Computed values

indium monobromide (space group Pm-3m)
functional: DFT (PBE)
volume: 32.2 Å³ per atom
experiment: InBr (Cmcm): volume = 32.67 Å³/atom (diffraction)

Cr<sub>2</sub>Sc (space group P6<sub>3</sub>/mmc)
functional: DFT (PBEsol)
volume: 14.3 Å³ per atom

Sn<sub>3</sub>Cu (space group C2/m)
functional: DFT (LDA)
volume: 22.2 Å³ per atom

InGa3O6 (space group R3)
functional: DFT (PBEsol)
volume: 10.4 Å³ per atom